Simulation summary

Calculations on Ba₄OSb₂ in #107 (on the lattice of Sr4Sb2O) with SCAN yield a calculated smallest direct gap of 0.530 eV.
With PET-OMat-S (machine-learned potential), we obtain for zinc-blende ZnSe in F-43m (-1.5% uniaxial strain along [001]) a volume of 24 Å³/atom. Experimentally, unstrained ZnSe (F-43m) has a volume of 22.76 Å³/atom (diffraction).
With SevenNet-0 (machine-learned potential), we obtain for As₂Ba₄BrH in #166 (-1.5% biaxial strain in the (0001) plane) (remark: doubtful: it relaxed to a cell whose proportions differ from the given one's by over 8%; without LO-TO splitting) a highest zone-center phonon of 614 cm-1.
Calculations on GaGeKS₂Se₂ in #5 with hybrid DFT (HSE06) yield a calculated band gap of 3.4 eV.
Calculations on Cl₆HRu in #12 (at 2 GPa) with SCAN yield a largest spin moment on one atom of 1.751 μB.
With rVV10, we obtain for UNI in P4/nmm a density of 8.566 g/cm³, a mean distance to the nearest neighbour of 2.669 Å, a lattice constant a of 3.947 Å, a lattice constant c of 9.432 Å and a mean distance from the U site to its 4 nearest neighbours of 2.285 Å. When UNI (P4/nmm) is measured, a = 3.99, c = 9.2 Å.
Calculations on CLaMo₂Si₂ in #123 (+2.4% uniaxial strain along [110], other dimensions held) with DFT (r2SCAN) yield a density of states within about 0.2 eV of the Fermi level of 0.434 states/eV per atom, an energy relative to the unstrained cell of 9.236 meV/atom and a uniaxial stress, positive in tension of 7.321 GPa.
Calculations on MnNiCu2 in I4/mmm with PBEsol+DMFT yield a calculated band gap of 0.0 eV.